InGaN2 [Pmn21] by revPBE → volume 14 Å³/atom
SiGeS$_4$O$_{12}$ [P$\bar{1}$] by r2SCAN → volume 13 Å³/atom
Pb3CSe [P3m1], sheet, 2 layers by r2SCAN (remark: doubtful) → electron work function 3.6 eV
orthorhombic TiNiSi [Pnma], (001) surface, 3.5 Å film by SevenNet-0 (machine-learned potential) → surface energy 2.1 J/m2
Mo$_2$SiGe$_3$ [Pmc2$_1$], Ge$_{\mathrm{i}}^{0}$, 24 atoms/cell by vdW-DF → electronic density of states near the Fermi level (within about 0.4 eV) 0.330 states/eV per atom
Ge$_2$SSe [P2$_1$/m], two-dimensional crystal, 4-layer slab by LDA → calculated band gap 1.1 eV [lab value: bulk Ge2SSe (alloy, Pnma): band gap = 1.28 eV (optical absorption)]
Li2AlBS4 [I-4] by r2SCAN (remark: doubtful: it includes the strain energy of another functional's geometry) → E$_{form}$ -1.2 eV per atom
HfTiGe$_2$ [Amm2] by r²SCAN+rVV10 (remark: doubtful: it includes the strain energy of another functional's geometry) → E$_{form}$ -0.5 eV per atom
TlNaF$_2$(11$\bar{2}$0) slab [R$\bar{3}$m], 7.0 Å thick by PBE → ionization potential (IP) 5.3 eV
LiAg3Br4 [C2/m], (010) surface, 8.2 Å film by PBE → ⟨d$_{NN}$⟩ 2.602 Å, height difference between the highest and lowest nuclei in the film 8.050 Å, minimum distance between any two atoms 2.523 Å
GaAlPSb [R3m], neutral Ga-on-Al antisite, 28-atom cell, from the pure elements by MACE-MPA-0 (machine-learned potential) → ΔE$_f$ 0.3 eV
TiMo$_3$CN [Imm2] by PBEsol → E$_{form}$ -0.5 eV per atom
MgZn2O3 [Imm2], (010) surface, 9.7 Å film by PBEsol → electron affinity χ 4.5 eV
Pb$_3$S$_2$Se(100) slab [C2/m], 6.4 Å thick by PBEsol (remark: doubtful: it includes the strain energy of another functional's geometry) → surface energy 0.7 J/m2
lithium tantalate (LiTaO$_3$) [C2/m] by MACE-MPA-0 (machine-learned potential) → E$_{form}$ -2.8 eV per atom [lab value: LiTaO3 (hexagonal, R3c): formation enthalpy = -1419.2 kJ/mol (298 K)]
LaPtIn [P$\bar{6}$2m], Pb$_{\mathrm{In}}$, 16.7% Pb substitution by WC → electronic density of states near the Fermi level (within about 0.4 eV) 0.626 states/eV per atom
Cd2ZnTe3 [P3m1] by PBE → lattice constant a 4.576 Å, c-axis lattice parameter 11.26 Å, mass density 5.472 g/cm3, ⟨d$_{NN}$⟩ 2.772 Å, minimum distance between any two atoms 2.679 Å
Ni$_7$Sn$_4$ [P$\bar{6}$m2], V$_{\mathrm{Ni}}^{0}$ (site 2 of 4), 33 atoms/cell by PBE → electronic density of states near the Fermi level (within about 0.4 eV) 0.614 states/eV per atom
Ta6AlSiC4 [P-6m2] by PBEsol → electronic density of states near the Fermi level (within about 0.4 eV) 0.319 states/eV per atom
CeCu₂SiGe [I4mm], (100) facet, 4.1 Å thick by PBE → ⟨d$_{NN}$⟩ 2.504 Å, minimum distance between any two atoms 2.345 Å
α-gold monoselenide [C2/m], S$_{\mathrm{Se}}$ (site 1 of 2), substitution level 1/12 by LDA → electronic density of states near the Fermi level (within about 0.4 eV) 0.174 states/eV per atom
WMoSe$_4$ [Pmma], two-dimensional crystal, 2-layer slab by HSE06@PBE → calculated band gap 1.7 eV [lab value: Mo0.5W0.5Se2 (monolayer, P63/mmc): optical gap = 1.57 eV (monolayer, 300 K, photoluminescence)]
Ag$_2$Al$_3$(001) slab [C2/m], 5.0 Å thick by PBE → electronic density of states near the Fermi level (within about 0.2 eV) 0.442 states/eV per atom
Ti$_3$Co$_3$GeSi$_2$ [P31m], V$_{\mathrm{Ti}}^{0}$, 27-atom supercell, referenced to the pure elements by rSCAN (remark: doubtful: it includes the strain energy of another functional's geometry) → ΔE$_f$ 3.2 eV